Ba4Zn4Ge19 in No. 161
functional: hybrid DFT (HSE06)
calculated lowest direct bandgap: 0.55 eV
bandgap calculated with spin–orbit coupling (SOC): 0.55 eV

PbCrO4 (lead(II) chromate) in No. 141
functional: hybrid DFT (HSE06)
calculated lowest direct bandgap: 2.85 eV
bandgap calculated with spin–orbit coupling (SOC): 2.74 eV
experiment: PbCrO4 (P21/c): band gap 2.3 eV; PbCrO4 (monazite, monoclinic P21/n, P21/c): band gap 2.3 eV (optical absorption)

CaCuP in No. 194
functional: hybrid DFT (HSE06)
calculated lowest direct bandgap: 1.37 eV

Li3AuO in No. 221
functional: hybrid DFT (HSE06)
calculated lowest direct bandgap: 1.03 eV

CdHfO3 (cadmium hafnate) in No. 148
functional: HSE06+D3
calculated lowest direct bandgap: 4.87 eV
bandgap calculated with spin–orbit coupling (SOC): 4.68 eV
calculated density: 8.74 g/cm³
E_compound − E_competing phases: 33 meV per atom

51R-carborundum
functional: hybrid DFT (HSE06)
calculated lowest direct bandgap: 4.17 eV
experiment: SiC (3C, F-43m): smallest direct gap 6.0 eV (298 K)

CsPd2S3 in No. 166
functional: hybrid DFT (HSE06)
calculated lowest direct bandgap: 1.82 eV

BiAsO4 (bismuth orthoarsenate) in No. 11
functional: hybrid DFT (HSE06)
calculated lowest direct bandgap: 5.04 eV